According to PET-OMat-S (machine-learned potential), Sc2GaN3 (space group I4/mmm) (remark: without LO-TO splitting) has a highest-frequency Γ mode without LO–TO splitting of 640 cm^-1.

At the MACE-MPA-0 (machine-learned potential) level, Rb6ClBr5 (space group C2/m) (+0.5% biaxial strain in the (100) plane) shows a volume of 36 A^3/atom.

According to vdW-DF-cx, Ag3Cu3Bi2 (space group Pmm2) has a volume of 18 A^3/atom.

At the PBE level, arsenic (space group Pm-3m) shows a K0 of 78 GPa. As measured, As (R-3m) has a bulk modulus of 41.2 GPa (single crystal, single-crystal X-ray diffraction in helium at room temperature).

According to PBE+D3(BJ), LiAlNCl (space group R3m) has a theoretical VBM–CBM gap of 4.3 eV.

According to PBE, KInSe2 (space group I-42d) (-2% biaxial strain in the (001) plane) has a CBM effective mass of 0.29 m_0.

At the LDA level, SnGeS2 (space group Pm) shows a volume of 21 A^3/atom.

At the PBEsol level, MnMoH (space group P3m1) shows a volume of 9 A^3/atom.